| Crystal | Space group | Case | Method | Remark | Result | lab value |
|---|---|---|---|---|---|---|
| cubic ZrO2 | Fm-3m | - | GGA-PBEsol | - | average volume per atom 10.8 Å3/atom | volume 11.34 Å³/atom (diffraction) |
| SrPbTi2O6 | No. 123 | - | HSE03 | - | theoretical energy band gap 3.02 eV | Pb0.5Sr0.5TiO3 (alloy): optical gap 3.55 eV (film) |
| cubic double perovskite barium yttrium niobate | - | +5.4% shear, axes [110] and [001] | PET-OMAD-S (machine-learned potential) | without LO-TO splitting | highest Γ-point phonon frequency 766 1/cm | unstrained Ba2YNbO6 (Fm-3m): highest zone-centre phonon 806 cm⁻¹ (powder, Raman) |
| MgCdS2 | R3m | -1% biaxial strain in the (0001) plane | RPBE | without LO-TO splitting | highest Γ-point phonon frequency 321 1/cm | - |
| GeAsSbSe4 | R3m | - | vdW-DF-C09 | doubtful | D(E) averaged from about 0.2 eV below to about 0.2 eV above EF 0.266 states/eV per atom | - |
| SnGeBi2Te5 | Cm | +2.4% uniaxial strain along [100] | GGA-PBEsol | - | elastic strain energy 2.849 meV/atom; tension-positive uniaxial stress 1.183 GPa | - |
| Na2LiNbO4 | No. 187 | - | GGA-PBE | - | mass per unit volume 3.355 g/cc; average distance from each atom to its closest neighbor 2.048 Å; unit-cell parameter a 3.514 Å; c 9.707 Å; Li-site bond length averaged over the 3 nearest neighbours 2.029 Å | - |
| HgMnTe2 | No. 164 | - | DFT-LDA | doubtful: it relaxed to a cell whose proportions differ from the given one's by over 8% | average volume per atom 25.3 Å3/atom | - |
| Ba3Sr3Mn2N6 | No. 174 | biaxially strained by +4.5% in the (0001) plane, cell otherwise fixed | GGA-PBEsol | - | theoretical energy band gap 0.00 eV | - |
| FeCoPtNi | No. 47 | - | GGA-PBE | - | net spin moment 1.42 μB/atom | FeCoPtNi (alloy, Fm-3m): saturation moment per atom 1.452 μB (50 K, isothermal magnetization) |
| beta-gallium mononitride | - | - | PET-OMAD-S (machine-learned potential) | - | average volume per atom 11.4 Å3/atom | GaN (P63mc): volume 11.52 Å³/atom (diffraction) |
| W8CoNiSi2 | No. 89 | - | MACE-MPA-0 (machine-learned potential) | - | frequency of the lowest Γ-point optical mode (negative values denote imaginary frequencies) 58.52 1/cm | - |